First-principles data

1. alpha-Cr₂Ti, Nb incorporated on the Ti sublattice, substitution level 1/8: r2SCAN+SOC density of states within about 0.4 eV of the Fermi energy 0.577 states/eV per atom
2. Fe2Rh8Zn2SnPb3 [I4/mmm]: r2SCAN density of states within about 0.4 eV of the Fermi energy 0.489 states/eV per atom, spin polarization around the Fermi energy -42.65 %, highest phonon frequency at q = 0 for the cell used in the calculation 210.0 cm^-1, largest on-site spin moment 3.418 μ_B, energy relative to the composition-weighted average of FeRh₄ZnPb₂ and FeRh₄ZnSn₂ in their P4/mmm forms 3.305 meV/atom
3. Ga₃Ir₂Sc₃ [P31m]: PBEsol density of states within about 0.4 eV of the Fermi energy 0.608 states/eV per atom
4. Sn₂CuSb₃ [Cc], Ga incorporated on the Sn sublattice (site 2 of 2), substitution level 1/12: PBEsol density of states within about 0.4 eV of the Fermi energy 0.191 states/eV per atom
5. SnGaMg₁₄ [P-6m2], neutral N in an interstitial position, cell size N_atoms = 32: HISS density of states within about 0.4 eV of the Fermi energy 0.334 states/eV per atom
6. Ga₂MoSbO₈ [Cmmm]: N12 (remark: not the ground state) density of states within about 0.4 eV of the Fermi energy 0.079 states/eV per atom, spin polarization around the Fermi energy 44.01 %, largest on-site spin moment 0.803 μ_B
7. MoSi2-type PdTi₂, Au incorporated on the Pd sublattice, substitution level 1/9: HSE06 density of states within about 0.4 eV of the Fermi energy 0.512 states/eV per atom
8. Mn3Fe8Si5 [Pm-3m], Ge substituting for Si (site 3 of 3), 20% Ge: optB86b-vdW density of states within about 0.4 eV of the Fermi energy 0.684 states/eV per atom, spin polarization around the Fermi energy 77.67 %, total magnetization of the cell 8.999 μ_B, largest on-site spin moment 2.565 μ_B
9. V₃BC [Cmcm]: LDA density of states within about 0.4 eV of the Fermi energy 0.471 states/eV per atom
10. Al₂Sc [P6₃/mmc]: r2SCAN density of states within about 0.4 eV of the Fermi energy 0.545 states/eV per atom
11. Sn₃GaAg₄Sr₂ [C222]: rev-vdW-DF2 density of states within about 0.4 eV of the Fermi energy 0.483 states/eV per atom
12. Ti3Ga2O [P4132], Al substituting for Ga, 1 in 8: r2SCAN density of states within about 0.4 eV of the Fermi energy 0.426 states/eV per atom
13. Co₂BaS₃ [Cmcm], Se incorporated on the S sublattice (4-fold site), substitution level 1/12: HSE06 (remark: doubtful: the run may have ended in a false, metastable or unconverged electronic or spin state) density of states within about 0.4 eV of the Fermi energy 0.043 states/eV per atom, spin polarization around the Fermi energy 17.18 %
14. Ni₅Pd₇Co₂ [P3m1]: r2SCAN+rVV10 density of states within about 0.4 eV of the Fermi energy 1.045 states/eV per atom, spin polarization around the Fermi energy -66.07 %, largest on-site spin moment 2.195 μ_B
15. Zr₄Hf₄C₇N [Cm], neutral C-site vacancy (site 3 of 7), cell size N_atoms = 48: BEEF-vdW density of states within about 0.4 eV of the Fermi energy 0.203 states/eV per atom
16. Pt₃Co [Pmmm]: r2SCAN density of states within about 0.4 eV of the Fermi energy 1.005 states/eV per atom, spin polarization around the Fermi energy -25.51 %, largest on-site spin moment 2.252 μ_B [experiment: Pt3Co (Pm-3m): ordered moment = 1.64 μB (for Co, polarized neutron diffraction)]